First-principles data

| formula | space group | system | theory | remark | calculated energy band gap [eV] | experimental value |
|---|---|---|---|---|---|---|
| Tl2SeO4 | Pnma | - | B3LYP | it relaxed far from the starting structure | 5.1 | - |
| beta-CdTeO3 | Pnma | on the r2SCAN structure | HISS | - | 4.4 | CdTeO3 (phase not stated): band gap = 3.9 eV (direct) |
| V2Ba2Te2O11 | P2_1/m | - | PBE+D3 | - | 3.2 | - |
| Ruddlesden–Popper Ti2Sr3O7 | I4/mmm | r²SCAN-relaxed geometry | r2SCAN with its own U and V | - | 3.8 | band gap = 3.44 eV (powder, 295 K, diffuse reflectance) |